ordered Hg0.5Zn0.5Se in No. 186 by r2SCAN (remark: doubtful) => lattice thermal conductivity along the c axis at 300 K 1.004 W/(m K)
GaTeH in No. 1 by PET-OMat-S+D3(BJ) (machine-learned potential) => highest zone-centre vibration of the computed cell 4124 cm⁻¹
In2AlBAs4 in No. 38, at 4 GPa by HSE06 => calculated band gap 0.3 eV
CsAgC2 in No. 123 by PBEsol => elastic constant C33 254.5 GPa, elastic constant C44 1.17 GPa, Poisson's ratio (Hill average) 0.302
CrMn2Pt in No. 123 by r2SCAN (remark: doubtful: it relaxed to a cell whose proportions differ from the given one's by over 8%) => density of states within about 0.2 eV of the Fermi level 0.655 states/eV per atom, mean Fermi velocity 3.790 10⁵ m/s, spin polarisation near the Fermi level 14.36 %, largest spin moment on one atom 4.028 μB
Ir2PdIn3 in P4/mmm by HSE06 => calculated band gap 0.0 eV
FeB-type hafnium monosilicide in No. 62, +1.5% biaxial strain parallel to (100) by HSE06 => density of states within about 0.2 eV of the Fermi level 0.175 states/eV per atom, energy relative to the unstrained cell 6.909 meV/atom, mean in-plane stress, positive in tension 4.246 GPa
Mg3Rh3Ge in No. 166 by LDA (VWN) => calculated band gap 0.0 eV
Sc3Zr2TiCo6 in No. 65, +2.4% biaxial strain parallel to (001) by PBEsol => net moment 0.2 μB per atom
CaF2 (calcium difluoride) in No. 58 by AFQMC => cohesive energy 5.329 eV/atom [experiment: CaF2 (Fm-3m): cohesive energy = 370.6 kcal/mol (experimental atomization energy per formula unit)]
chalcopyrite AgAlSe2 in I-42d, -1% uniaxial strain along [001] by PBEsol => calculated smallest direct gap 1.080 eV [experiment: unstrained AgAlSe2 (I-42d): band gap = 2.7 eV (powder, diffuse reflectance)]
Na2TaBiO6 in R3 by MACE-MPA-0 (machine-learned potential) => volume 13 Å³ per atom